chalcopyrite MgSnAs2 (space group No. 122) by SevenNet-0 (machine-learned potential) -> average volume per atom 28.7 A^3/atom
ScInGaAlN4 (space group No. 10) by GGA-PBEsol -> average volume per atom 10.4 A^3/atom
HfMo2 (space group Fd-3m), Nb substituting for Hf, 1 in 8 by GGA-PBEsol -> lattice parameter a 7.482 Å, doped-site bond distance d_avg, averaged over the 16 nearest neighbours 3.128 Å, per-atom volume change ΔV/V0 -0.495 %
HfZr2N3 (space group I4/mmm), (001) surface, 13.8 Å film by GGA-PBEsol (remark: doubtful: it includes the strain energy of another functional's geometry) -> surface formation energy 1.69 J/m²
cesium hexafluoroantimonate (space group No. 148) by GGA-PBE -> average volume per atom 20.1 A^3/atom [experimental value: volume = 18.62 Å³/atom (diffraction)]
HfCoSi (space group F-43m) by GGA-PBE -> lowest zone-center optical phonon frequency (negative if imaginary) 196.2 cm-1
TaNbN (space group P3m1), (11-20) surface, 4.6 Å film by GGA-PBEsol -> density of electronic states g(E) within roughly 0.2 eV on either side of the Fermi level 0.754 states/eV per atom
GeSb2STe3 (space group No. 160), 2D sheet, number of layers: 1 by rev-vdW-DF2 -> hole effective mass (harmonic mean over directions) 0.206 mₑ
(101)-oriented CuAu-type NiPt surface, film thickness 13.0 Å by r²SCAN -> magnetic moment 0.70 μ_B/atom
CoPdNiSi6 (space group No. 44) by MACE-MPA-0 (machine-learned potential) -> Voigt–Reuss–Hill shear modulus 32.15 GPa, Young's modulus (Voigt–Reuss–Hill average) 90.25 GPa, polycrystalline Poisson's ratio ν (Hill average) 0.404, polycrystalline P-wave velocity 6.229 km s⁻¹, transverse sound velocity vt of the polycrystalline aggregate 2.506 km s⁻¹, θD from the mean sound velocity 349.4 K
LiNbO3-type lithium tantalate, neutral Ta-on-Li antisite, cell size N_atoms = 40 by GGA-PBEsol -> cell spin magnetic moment 1.998 Bohr magnetons
Al3InN4 (space group No. 221), Y incorporated on the In sublattice, 1-in-4 replacement by GGA-PBE -> energy of substitution -2.95 eV
indium, (001) thin film, ~12 Å thick by GGA-PBEsol -> electron work function 3.97 eV
ZrTiN2 (space group R-3m) by PET-OMAD-S (machine-learned potential) -> average volume per atom 10.5 A^3/atom
(11-20)-oriented CuPt-ordered InAlP2 surface (space group No. 160), film thickness 4.0 Å by GGA-PBE -> calculated VBM–CBM gap 2.09 eV [experimental value: In0.5Al0.5P (zincblende random alloy, F-43m): smallest direct gap = 2.6 eV (film, low-temperature optical absorption)]
(001)-oriented bismuth antimonide surface (space group No. 10), film thickness 12.8 Å by PBE+D3(BJ) -> electron work function 3.95 eV
Fe4Ni3 (space group C2/m), (110) surface, 3.9 Å film by GGA-PBE -> density of electronic states g(E) within roughly 0.2 eV on either side of the Fermi level 1.079 states/eV per atom, spin polarisation in the vicinity of the Fermi level -65.94 %, highest spin magnetic moment among all atomic sites 2.839 Bohr magnetons
cinnabar HgTe (space group P3121), V substituting for Hg, 1 in 12 by GGA-PBE (remark: doubtful) -> length of lattice vector c 10.67 Å, per-atom volume change ΔV/V0 -1.942 %
MgZnO2 (space group No. 156), neutral Zn vacancy (site 1 of 3), cell size N_atoms = 48 by HSE06+D3(BJ)-ATM -> calculated largest energy gap near the Fermi level 3.723 eV, calculated gap between the highest occupied and lowest unoccupied levels 0.000 eV, cell spin magnetic moment 2 Bohr magnetons, highest spin magnetic moment among all atomic sites 0.223 Bohr magnetons [experimental value: Mg0.5Zn0.5O (alloy): band gap = 4.5 eV (film)]
(11-20)-oriented AlBN2 surface (space group No. 156), film thickness 5.7 Å by r²SCAN -> surface formation energy 0.20 J/m²
(111)-oriented L12 Pd3Sn surface (space group No. 221), film thickness 9.3 Å by GGA-PBE -> surface formation energy 1.13 J/m²
defect chalcopyrite mercury gallium selenide, Sb incorporated on the Se sublattice, 1-in-20 replacement by HSE06@PBE -> calculated largest energy gap near the Fermi level 0.800 eV, calculated gap between the highest occupied and lowest unoccupied levels 0.800 eV, cell spin magnetic moment 1 Bohr magnetons, highest spin magnetic moment among all atomic sites 0.239 Bohr magnetons [experimental value: undoped HgGa2Se4 (I-4): band gap = 1.95 eV (single crystal, photoelectric measurements)]
Ba2ScTaO6 (space group No. 123), neutral O vacancy (next to 2 Sc), cell size N_atoms = 30 by GGA-PBE (remark: doubtful: the moment doesn't fit the electron count, so bands are partly filled on this k-mesh) -> cell spin magnetic moment 1.042 Bohr magnetons, highest spin magnetic moment among all atomic sites 0.081 Bohr magnetons
(010)-oriented HgZn5Te6 surface (space group No. 8), film thickness 19.5 Å by HSE06@PBE -> calculated Eg^dir 1.877 eV
ZrTiGeSi3 (space group C2) by GGA-PBEsol -> ΔHf -0.61 eV per atom
wurtzite AlP (space group P63mc), Te substituting for P, 1 in 18 by revTPSS (remark: doubtful: it includes the strain energy of another functional's geometry) -> energy of substitution 1.68 eV
germanium phosphide (space group No. 12), 2D sheet, 2L by r2SCAN+rVV10 (remark: doubtful: the k-mesh, or the interpolation on it, may be too coarse) -> electron affinity χ 4.37 eV
HfSi3O8 (space group No. 71) by GGA-PBEsol -> ΔHf -2.80 eV per atom
titanium dioxide, (001) thin film, ca. 9 Å thick, outermost oxygen exchanged for sulfur by RPBE -> ionization potential (IP) 7.05 eV
(010)-oriented Zr2Ti2VN5 surface (space group No. 44), film thickness 4.4 Å by GGA-PBEsol -> electron work function 2.70 eV
TaW2 (space group Fmmm) by EAM (force field) -> average volume per atom 16.4 A^3/atom
AgZn2 (space group P63/mmc) by LDA -> average volume per atom 14.2 A^3/atom